Computed values

Ag2CdSnTeS2Se (Cm), +1.2% [010] uniaxial strain
functional: MS2
calculated direct band gap: 0.148 eV

ZnSe (R3m), +1.5% biaxial strain in the (0001) plane, other dimensions held
functional: mTASK
calculated direct band gap: 2.847 eV
experiment: unstrained ZnSe (zincblende, F-43m): band gap = 2.82 eV (0 K)

Sr2TaNO3 (Immm), +1.5% equibiaxial strain in (001)
functional: revTPSS
calculated direct band gap: 0.673 eV

ScSb3Se4Te2 (Cm), -3% uniaxial deformation along [010], cell otherwise fixed
functional: LDA
calculated direct band gap: 0.500 eV

Bi2SnGeSb2Te8 (Pm)
functional: HSE06
calculated direct band gap: 0.743 eV

BeHgZn8Se6Te4 (C2)
functional: HSE06
calculated direct band gap: 1.863 eV

MgGa2Te4 (P-42m)
functional: HSE06
calculated direct band gap: 1.448 eV
median photon energy of the optical transitions: 5.026 eV

Ca2HgO2I2 (C2/m)
functional: HLE17
calculated direct band gap: 3.122 eV

BiNS2F6 (Cmmm)
functional: revPBE0
calculated direct band gap: 3.695 eV

ordered TiI2.5Br0.5 (Amm2)
functional: r2SCAN+D3(BJ)
calculated direct band gap: 0.380 eV

BeCaTe2 (I-42d)
functional: HSE06
calculated direct band gap: 2.474 eV

Bi2Te3 (R-3c)
functional: HSE06
calculated direct band gap: 1.131 eV
experiment: Bi2Te3 (R-3m): smallest direct gap = 0.18 eV

C10H8I2N2Pt (C2/c), at p = 2 GPa
functional: DD-r2SCANH
calculated direct band gap: 3.208 eV

Ag3CuSe2 (R32), -1% equibiaxial strain in (11-20)
functional: HSE06
calculated direct band gap: 0.773 eV
strain energy: 1.171 meV atom⁻¹
average in-plane stress (tensile positive): -0.870 GPa

Rb2CaSe2O8 (R-3m), at the lattice parameters of Rb2PbSe2O8
functional: evGW0@r2SCAN
calculated direct band gap: 7.614 eV

SeO2 (Pmc21), at p = 1 GPa
functional: B1WC
calculated direct band gap: 5.400 eV

SO3 (P21/c), [001]–[010] shear strain: +6.75%
functional: HSE06+D3(BJ)
calculated direct band gap: 7.586 eV
median photon energy of the optical transitions: 13.16 eV

Ga4Al3P6As (R3m), -0.5% equibiaxial strain in (10-10)
functional: HSE06
calculated direct band gap: 2.479 eV

ordered In0.625Ga0.375As (Pmm2)
functional: HSE06
calculated direct band gap: 0.518 eV

Cd2Pb3S3Se2 (R-3m)
functional: WC
calculated direct band gap: 0.619 eV

CsInMo2O8 (P-3m1)
functional: HSE06
calculated direct band gap: 5.873 eV

rhombohedral Ba2BiTaO6
functional: HSE06
remark: doubtful: the cell's symmetry or starting geometry may have kept it from a lower structure
calculated direct band gap: 3.633 eV
experiment: Ba2BiTaO6 (R-3): band gap = 3.2 eV (film, 40 nm, optical absorption)

As2SSe2 (C2/m)
functional: MN12-SX
calculated direct band gap: 1.451 eV
hole effective mass (harmonic mean over directions): 0.476 m_0
median photon energy of the optical transitions: 3.738 eV

CdSiP2 (I-42d), -1.5% biaxial strain in the (001) plane
functional: LDA
calculated direct band gap: 1.393 eV
experiment: unstrained CdSiP2 (I-42d): smallest direct gap = 2.65 eV (298 K)

Ga5Al3As8 (R3m), +1% uniaxial strain along [11-20]
functional: PBEsol
calculated direct band gap: 0.625 eV

Ag2TeI6 (R-3)
functional: HSE06+D3
calculated direct band gap: 2.339 eV
G_VRH: 5.24 GPa
aggregate Young's modulus Y (VRH): 13.56 GPa
C11: 28.96 GPa
C12: 13.39 GPa
C13: 5.01 GPa

C6H10N2O4 (Ibam), at p = 1.5 GPa
functional: HSE06+D3(BJ)
calculated direct band gap: 2.457 eV

SrN6 (Fddd)
functional: LDA
calculated direct band gap: 3.631 eV

Ba2OSe (P4/nmm)
functional: HSEsol
calculated direct band gap: 3.001 eV

Ba2SrHgO4 (P2/m)
functional: PBEsol+SOC
calculated direct band gap: 1.276 eV

monoclinic Y2O3
functional: MS1
calculated direct band gap: 4.763 eV
experiment: Y2O3 (Ia-3): band gap = 5.6 eV (approximate value)

Ba2Sr4N3H3 (C2/m)
functional: HSE06
calculated direct band gap: 2.610 eV